Task: estimate the PET-OMat-S+D3(BJ) (machine-learned potential) result for Y$_{2}$Sc$_{3}$N$_{5}$ [R-3m].
Answer: elastic constant C$_{44}$ 141.6 GPa, ν$_{H}$ 0.196, polycrystalline longitudinal sound velocity 8.487 km s⁻¹, isotropic aggregate V$_{S}$ 5.221 km s⁻¹ and Θ$_{D}$ (elastic) 739.8 K

Task: estimate the PBE result for PdCd$_{3}$ [Pm-3m].
Answer: elastic constant C$_{44}$ 39.12 GPa, ν$_{H}$ 0.364, polycrystalline longitudinal sound velocity 3.483 km s⁻¹, isotropic aggregate V$_{S}$ 1.611 km s⁻¹ and Θ$_{D}$ (elastic) 201.8 K

Q: What does PET-OMat-S (machine-learned potential) give for Y$_{2}$Ni$_{2}$BiSb [R3m]?
A: The elastic constant C$_{44}$ is 60.45 GPa.

Task: estimate the PET-OMAD-S (machine-learned potential) result for Bi4Sn [I4/mmm].
Answer: elastic constant C$_{44}$ 10.78 GPa

Task: estimate the PET-OMat-S (machine-learned potential) result for CrMnPGe [P3m1] (remark: not the ground state).
Answer: elastic constant C$_{44}$ 156.0 GPa, ν$_{H}$ 0.212, polycrystalline longitudinal sound velocity 5.740 km s⁻¹, isotropic aggregate V$_{S}$ 3.472 km s⁻¹ and Θ$_{D}$ (elastic) 485.9 K

Q: What does SevenNet-0 (machine-learned potential) give for SbScAl$_{2}$O$_{6}$ [R3]?
A: The elastic constant C$_{44}$ is 68.81 GPa, the ν$_{H}$ is 0.273, the polycrystalline longitudinal sound velocity is 6.979 km s⁻¹, the isotropic aggregate V$_{S}$ is 3.903 km s⁻¹ and the Θ$_{D}$ (elastic) is 589.2 K.

Task: estimate the GFN1-xTB (tight binding) result for α-Ti [P6$_{3}$/mmc].
Answer: elastic constant C$_{44}$ 46.85 GPa, ν$_{H}$ 0.337, polycrystalline longitudinal sound velocity 7.230 km s⁻¹, isotropic aggregate V$_{S}$ 3.587 km s⁻¹ and Θ$_{D}$ (elastic) 454.8 K
In experiments on it, the C44 is 46.7 GPa (hexagonal, single crystal, 293 K), the Poisson's ratio is 0.32 (298 K), the longitudinal speed of sound is 6.07 km/s (polycrystal, 295 K), the transverse speed of sound is 3.12 km/s (commercially pure) and the Debye temperature is 426 K (α, hcp).

Q: What does PET-OMat-S (machine-learned potential) give for LiMgBi [P4/nmm]?
A: The elastic constant C$_{44}$ is 16.29 GPa.

Task: estimate the MACE-MPA-0 (machine-learned potential) result for Al3P2As [I-4m2].
Answer: elastic constant C$_{44}$ 58.04 GPa, ν$_{H}$ 0.304, hardness (Vickers, empirical estimate) 6.349 GPa, polycrystalline longitudinal sound velocity 7.300 km s⁻¹, isotropic aggregate V$_{S}$ 3.872 km s⁻¹ and Θ$_{D}$ (elastic) 463.4 K

Task: estimate the PBE result for InGa$_{2}$As$_{3}$ [P6$_{3}$mc].
Answer: elastic constant C$_{44}$ 26.84 GPa, ν$_{H}$ 0.255, hardness (Vickers, empirical estimate) 4.831 GPa, polycrystalline longitudinal sound velocity 4.346 km s⁻¹, isotropic aggregate V$_{S}$ 2.491 km s⁻¹ and Θ$_{D}$ (elastic) 279.1 K

Task: estimate the SevenNet-l3i5 (machine-learned potential) result for GdGa$_{3}$O$_{6}$ [R3].
Answer: elastic constant C$_{44}$ 53.48 GPa, ν$_{H}$ 0.330, polycrystalline longitudinal sound velocity 5.808 km s⁻¹, isotropic aggregate V$_{S}$ 2.924 km s⁻¹ and Θ$_{D}$ (elastic) 436.2 K

Task: estimate the LDA result for Li$_{2}$AgPb [F-43m].
Answer: elastic constant C$_{44}$ 42.76 GPa and ν$_{H}$ 0.326